Calculated properties

[MACE-MPA-0 (machine-learned potential)] Mg8SeTe7 (space group Pmm2): bulk modulus = 38 GPa
[MS0] TaV3Ni4 (space group Pmm2, orthorhombic): formation energy = -0.18 eV/atom
[MACE-MPA-0 (machine-learned potential)] ordered ZrRhGa0.5Al0.5 (space group P-6m2, hexagonal): formation energy = -0.77 eV/atom
[mBEEF] CrAg3Te4 (space group P-43m, cubic): density of states within about 0.4 eV of the Fermi level = 0.584 states/eV per atom, spin polarisation near the Fermi level = 18.52 %, largest spin moment on one atom = 2.959 μB
[PBEsol+U] BaYO6I (space group P312): mean electron effective mass = 0.60 m_e
[GW (G0W0 from HSE06)] Na2La2SbCl5 (space group I4/mmm, tetragonal): theoretical smallest direct gap = 0.856 eV
[PBEsol] CaRhO (space group P42/mmc, tetragonal), lattice parameters set to CaRhN values: density of states within about 0.2 eV of the Fermi level = 0.620 states/eV per atom
[r2SCAN] Co4NiPt4Cu (space group Cm), at 6 GPa: density of states within about 0.2 eV of the Fermi level = 0.805 states/eV per atom, spin polarisation near the Fermi level = -60.29 %, largest spin moment on one atom = 2.127 μB
[MACE-MPA-0 (machine-learned potential)] AuNi4 (space group Immm, orthorhombic): volume = 12.4 Å³/atom
[OFR2] AuAgPd2In (space group R3m, rhombohedral): density of states within about 0.2 eV of the Fermi level = 0.420 states/eV per atom
[MACE-MPA-0 (machine-learned potential)] Co4Pt5Cu (space group P4/mmm, tetragonal), (001) in-plane biaxial strain of +2%: volume = 13.8 Å³/atom
[HSE06] Cu2ZnSnS4 (space group I-4), +2.4% biaxial strain in the (110) plane: lattice constant c = 11.13 Å, density = 4.385 g/cm³, mean distance to the nearest neighbour = 2.364 Å, shortest distance from Sn to its first shell of neighbours = 2.425 Å, longest distance from Sn to its first shell of neighbours = 2.438 Å; vs observed: unstrained Cu2ZnSnS4 (I-4): a = 5.455, c = 10.85 Å, density 4.404 g/cm³ (single crystal)
[optB88-vdW] Cs2LaYO4 (space group P2/m, monoclinic): hole mass (harmonic mean over directions) = 1.073 m_e
[PET-MAD-S 1.6 (machine-learned potential)] In2TiF6 (space group P-3m1) (remark: without LO-TO splitting): highest zone-center phonon frequency = 570 cm-1
[r2SCAN+D3(BJ)] Zr4SnSe10 (space group C2/m, monoclinic): volume = 25.8 Å³/atom
[r2SCAN+D3(BJ)] AgNCO (space group P21/m, monoclinic): lattice constant a = 3.295 Å, lattice constant b = 6.150 Å, lattice constant c = 5.610 Å, density = 4.384 g/cm³, mean distance to the nearest neighbour = 1.422 Å; vs observed: a = 5.474, b = 6.378, c = 3.417 Å (neutron powder diffraction, on the paper's own axes), density 4 g/cm³ (293 K)